Calculated properties

PBE0 gives hexagonal yttrium indate [P6<sub>3</sub>cm] an electronic dielectric constant of 3.77.
AM05 predicts that B2 nickel monoaluminide has a heat of formation of -0.68 eV/atom. Experiment gives NiAl (Pm-3m) a formation enthalpy of -118.4 kJ/mol.
HSE06 gives triclinic FeGe(OH)<sub>6</sub> [P1] a theoretical smallest direct gap of 3.48 eV.
B3LYP gives In2Te3 [Imm2] an atomic volume of 40.8 Å^3/atom. In the lab, In2Te3 (F-43m) shows a volume of 35.18 Å³/atom (diffraction).
r2SCAN+rVV10 predicts that full-Heusler Co<sub>2</sub>FeGe has a local spin moment on Co of 1.54 μB and a local spin moment on Fe of 3.11 μB. As measured, it has an ordered moment of 2.56 μB (for Fe, 5 K, powder neutron diffraction).
HSE06+D3 gives perovskite sodium trifluoromanganate an a-axis lattice constant of 5.729 angstrom, a b of 7.940 angstrom and a unit-cell edge length c of 5.482 angstrom. As measured, NaMnF3 (Pnma) has a = 5.747, b = 8.004, c = 5.548 Å (diffraction, on the paper's own axes).
PBEsol predicts that defect chalcopyrite zinc gallium sulfide has an a-axis lattice constant of 5.261 angstrom and a unit-cell edge length c of 10.334 angstrom. Experiment gives it a = 5.274, c = 10.44 Å (defect chalcopyrite, 298 K, structure uncertain).
optB86b-vdW predicts that cubic thorium(IV) oxide has a heat of formation of -4.08 eV/atom. In experiments on it, the formation enthalpy is -1226.4 kJ/mol, or -4.2369 eV/atom (fluorite, 298 K, combustion calorimetry).
HSEsol gives orthorhombic tritantalum pentanitride an a-axis lattice constant of 3.851 angstrom, a b of 10.191 angstrom and a unit-cell edge length c of 10.214 angstrom. Experimentally, Ta3N5 (Cmcm) has a = 3.893, b = 10.264, c = 10.264 Å (diffraction, on the paper's own axes).
HSEsol gives K3SmAs2S8 [C2/c] a heat of formation of -1.04 eV/atom.
PBEsol gives wurtzite zinc monoxide a heat of formation of -1.47 eV/atom. Experimentally, it has a formation enthalpy of -83.2 kcal/mol (wurtzite).
optB88-vdW gives D019 Mg<sub>0.75</sub>Cd<sub>0.25</sub> a compressional wave velocity v<sub>p</sub> of 4.26 km/s, a transverse acoustic velocity of 2.28 km/s and a T<sub>Debye</sub> of 272 K. Experimentally, it has a Debye temperature of 290 K (measured at about half the Debye temperature).
PBE0 gives rock salt strontium monoselenide [Fm-3m] an electronic dielectric constant of 4.61. When it is measured, the electronic permittivity is 4.33 (rock salt (B1)).
optB86b-vdW predicts that alpha-manganous sulfide [Fm-3m] has a heat of formation of -0.60 eV/atom. In experiments on it, the formation enthalpy is -214 kJ/mol (298 K, thermochemical tables).
HSE06 with spin-orbit coupling predicts that α-caesium antimony chloride [P321] (structure relaxed with r2SCAN+rVV10) has a theoretical E<sub>gap</sub> of 2.63 eV. In experiments on it, the optical gap is 2.96 eV (powder, diffuse reflectance).
BEEF-vdW gives chalcanthite (CuSO<sub>4</sub>·5H<sub>2</sub>O) a local spin moment on Cu of 0.69 μB.